tetragonal Hf$_3$Ge$_2$ (space group P4/mbm, no. 127); rev-vdW-DF2; calculated electronic band gap: 0.00 eV [measured: band gap = 0 eV (metallic, no gap)]
A15 Nb$_3$Ir, +1% uniaxial strain along [111]; DFT-HSE06; calculated electronic band gap: 0.00 eV [measured: unstrained Nb3Ir (Pm-3n): band gap = 0 eV (a metal, no gap)]